Q: What does DFT (PBEsol) give for chalcopyrite NaPN₂ (I-42d)?
A: The formation enthalpy is -0.75 eV/atom.

Q: What does DFT-LDA give for InSbTe3 (R3m)?
A: The formation enthalpy is -0.20 eV/atom.

Task: estimate the PET-OMAD-S (machine-learned potential) result for Ge₂BiSbTe₅ (Cm).
Answer: formation enthalpy -0.09 eV/atom

Q: What does DFT (PBE) give for Mo₆AlPt intermetallic (Pm-3)?
A: The formation enthalpy is -0.18 eV/atom.

Task: estimate the DFT (PBEsol) result for alpha-Si₃N₄.
Answer: formation enthalpy -1.26 eV/atom
Experiment gives it a formation enthalpy of -828.7 kJ/mol, or -1.227 eV/atom (powder, 298.15 K, fluorine combustion calorimetry).

Q: What does MACE-MPA-0+D3(BJ) (machine-learned potential) give for BaCaHfSnO₆ (I-4)?
A: The formation enthalpy is -3.03 eV/atom.

Task: estimate the PBEsol+D3 result for gallium aluminum nitride (Ga₅AlN₆) (P31m) (remark: doubtful: it includes the strain energy of another functional's geometry).
Answer: formation enthalpy -0.95 eV/atom

Q: What does MACE-MPA-0 (machine-learned potential) give for AlB3Sb2As2 (Pm)?
A: The formation enthalpy is 0.27 eV/atom.

Task: estimate the PET-MAD-S 1.6 (machine-learned potential) result for Mg3F2Br4 (I4/mmm).
Answer: formation enthalpy -2.31 eV/atom

Q: What does DFT (PBE) give for Nb2VSn (Ama2)?
A: The formation enthalpy is -0.11 eV/atom.

Q: What does DFT-LDA give for tantalum tin selenide (TaSnSe₄) (P2/m) (remark: doubtful: it includes the strain energy of another functional's geometry)?
A: The formation enthalpy is -0.53 eV/atom.

Task: estimate the MACE-MPA-0 (machine-learned potential) result for Ti4Pt4Si3Ge (P-43m).
Answer: formation enthalpy -0.93 eV/atom

Task: estimate the LAK result for TaNbN2 (Pmc21) (remark: doubtful: it includes the strain energy of another functional's geometry).
Answer: formation enthalpy -0.94 eV/atom

Q: What does DFT (PBEsol) give for cobalt copper silicide (CoCuSi₂) (Pmc2₁)?
A: The formation enthalpy is -0.33 eV/atom.

Q: What does r2SCAN+D3(BJ) give for NbMoS4 (Cm)?
A: The formation enthalpy is -1.17 eV/atom.

Task: estimate the DFT (PBE) result for ordered PtGe₀.₅Si₀.₅ (Pmn2₁) (remark: doubtful: it includes the strain energy of another functional's geometry).
Answer: formation enthalpy -0.49 eV/atom